Ta2NbC3 (P-6m2, No. 187)
functional: PET-OMat-S (machine-learned potential)
shear modulus (VRH average): 61.49 GPa
E_Hill: 169.5 GPa
Voigt-Reuss-Hill Poisson ratio ν_VRH: 0.378

VMoN2 (P-6m2), +1% uniaxial strain along [11-20]
functional: MACE-MPA-0 (machine-learned potential)
ΔE vs. the undeformed cell: 1.115 meV per atom
uniaxial stress σ (positive in tension): 3.800 GPa

Ga3AlN4 (P3m1, No. 156)
functional: GW (G₀W₀@PBE)
calculated bandgap energy: 3.6 eV
measured: Ga3AlN4 (alloy, P63mc): band gap = 3.95 eV (film, 106 nm, 300 K, spectroscopic ellipsometry)

TaSi2C3 (P3m1, No. 156)
functional: PBE
volumetric mass density: 6.393 g/cm³
mean nearest-neighbour (NN) spacing: 1.943 Å
unit-cell parameter a: 3.179 Å
unit-cell parameter c: 8.104 Å
average of the 4 shortest interatomic distances from the Ta site: 2.082 Å

YLuCl6, isolated sheet, ε_biax = +3% in plane
functional: r2SCAN
min. optical phonon freq. at Γ (imag. as negative): 54.89 cm⁻¹

La2Si2O7 (Fd-3m, No. 227), -2.4% uniaxial deformation along [001], cell otherwise fixed
functional: PBE
remark: without LO-TO splitting
highest Γ-point phonon frequency: 661 cm⁻¹

MnCo6Pt (P4/mmm, No. 123)
functional: PET-OMat-S (machine-learned potential)
min. optical phonon freq. at Γ (imag. as negative): 119.8 cm⁻¹

NaNbO3 (R3m)
functional: r2SCAN
volumetric mass density: 4.380 g/cm³
unit-cell parameter a: 5.583 Å
unit-cell parameter c: 6.905 Å
average of the 12 shortest interatomic distances from the Na site: 2.813 Å
measured: NaNbO3 (orthorhombic, Pbcm): density = 4.55 g/cm³

Y3LuSi6N8O6 (Cm, No. 8)
functional: MACE-MPA-0 (machine-learned potential)
shear modulus (VRH average): 92.04 GPa
E_Hill: 233.4 GPa
Voigt-Reuss-Hill Poisson ratio ν_VRH: 0.268
isotropic aggregate VP: 7.805 km s⁻¹
transverse elastic wave velocity in the polycrystal: 4.395 km s⁻¹
Debye temperature from elastic constants: 638.0 K

YNb (R-3m)
functional: PBEsol
E_f: 0.5 eV/atom

Mn2RuO4 (Cmce)
functional: PBE+U
unit-cell parameter a: 11.73 Å
cell length b: 5.274 Å
unit-cell parameter c: 5.271 Å

CsKCl2 (Cmcm, No. 63)
functional: PBEsol
transverse elastic wave velocity in the polycrystal: 1.357 km s⁻¹
Debye temperature from elastic constants: 139.3 K

ZrSSe (P-3m1, No. 164)
functional: GFN1-xTB (tight binding)
remark: doubtful: it relaxed to a cell whose proportions differ from the given one's by over 8%
shear modulus (VRH average): 16.56 GPa
E_Hill: 43.95 GPa
second-order elastic constant C11: 92.43 GPa
second-order elastic constant C12: 27.57 GPa
second-order elastic constant C13: 24.08 GPa

rock-salt PbSe (Fm-3m)
functional: rev-vdW-DF2
average volume per atom: 30 Å³/atom
measured: volume = 28.71 Å³/atom (diffraction)

BaSrTi2O6 (R3m, No. 160), -0.8% (0001) biaxial strain
functional: rigid-ion Morse (force field)
remark: doubtful
ΔE vs. the undeformed cell: 1.923 meV per atom
average in-plane normal stress (+ tensile, − compressive): -3.131 GPa

FeOF (Pmn2_1, No. 31), -2.4% (001) biaxial strain
functional: r2SCAN
maximum first-shell bond length around oxygen: 1.897 Å
relative change in the (001) interplanar spacing: 3.077 %

SnZnO2 (P4mm, No. 99)
functional: PBE+D3(BJ)
unit-cell parameter a: 3.872 Å
unit-cell parameter c: 4.452 Å
volumetric mass density: 5.375 g/cm³
mean nearest-neighbour (NN) spacing: 2.069 Å
shortest bond length from Sn to its first coordination sphere: 2.227 Å
maximum first-shell bond length around tin: 2.227 Å

Ga2AlBN4 (Pm), -3% biaxial strain in the (001) plane, other dimensions held
functional: PBE
calculated bandgap energy: 2.4 eV

wurtzite SiC, initially wurtzite
functional: PBEsol
remark: doubtful: it includes the strain energy of another functional's geometry
E_f: -0.3 eV/atom
measured: SiC (cubic, beta, F-43m): formation enthalpy = -65.3 kJ/mol (298.15 K)

CaMgMn (Pnma, No. 62)
functional: PBE
unit-cell parameter a: 7.442 Å
cell length b: 4.637 Å
unit-cell parameter c: 8.814 Å

Zn2SeTe (P-4m2, No. 115)
functional: PBE
average volume per atom: 27 Å³/atom

Li3Ag3Sn2 (R3m, No. 160)
functional: PBE
average volume per atom: 18 Å³/atom

PdAuSn8 (C222, No. 21)
functional: PBEsol
unit-cell parameter a: 6.463 Å
cell length b: 11.51 Å
unit-cell parameter c: 6.499 Å
volumetric mass density: 8.607 g/cm³
mean nearest-neighbour (NN) spacing: 2.794 Å

monoclinic WO3 (P2_1/c, No. 14), [100] axis strained uniaxially by -1.6%
functional: PBE
unit-cell parameter a: 7.609 Å
cell length b: 7.606 Å
unit-cell parameter c: 7.877 Å
volumetric mass density: 6.756 g/cm³
mean nearest-neighbour (NN) spacing: 1.810 Å
shortest bond length from O to its first coordination sphere: 1.782 Å
measured: WO3 (monoclinic, P21/c): a = 7.297, b = 7.528, c = 7.68 Å (powder, P21/n setting, XRD Rietveld refinement, on the paper's own axes); unstrained WO3 (P21/c): density = 7.16 g/cm³ (crystalline, approximate)